behoite (Be(OH)2): calculated and measured properties

Volume: calculated: PBE 7.47 Å³/atom; r2SCAN+rVV10 7.15 Å³/atom; HSE06+D3 7.09 Å³/atom; r2SCAN+D3 7.25 Å³/atom; the RPA on the volume (on PBEsol's orbitals) 7.44 Å³/atom; r2SCAN 7.27 Å³/atom; the RPA on the volume (on r2SCAN's orbitals) 7.49 Å³/atom | lab: 7.38 Å³/atom (diffraction); 7.36 Å³/atom (50 K, diffraction); 7.38 Å³/atom (diffraction); 7.36 Å³/atom (5 K, diffraction)
Cohesive energy: calculated: PBE 4.62 eV/atom; r2SCAN+rVV10 4.71 eV/atom; r2SCAN 4.66 eV/atom | lab: 517.98 kcal/mol, or 4.4924 eV per atom (single crystal, atomization enthalpy at 298.15 K)
Formation energy: calculated: r2SCAN+rVV10 -1.857 eV/atom; r2SCAN+D3 -1.834 eV/atom; HSE06+D3 -1.794 eV/atom; PBE -1.715 eV/atom; r2SCAN -1.826 eV/atom | lab: -897.9 kJ/mol, or -1.861 eV/atom (formation enthalpy, 298 K); -904 kJ/mol, or -1.87 eV/atom (formation enthalpy, 298 K)
Density: calculated: r2SCAN 1.97 g/cm³; HSE06+D3 2.02 g/cm³; r2SCAN+rVV10 2 g/cm³; PBE 1.91 g/cm³; r2SCAN+D3 1.97 g/cm³ | lab: 1924 kg/m³, or 1.924 g/cm³ (behoite, β, 298 K); 1.92 g/cm³ (298 K); 1.9 g/cm³ (298 K); 1.91 g/cm³ (printed as specific gravity)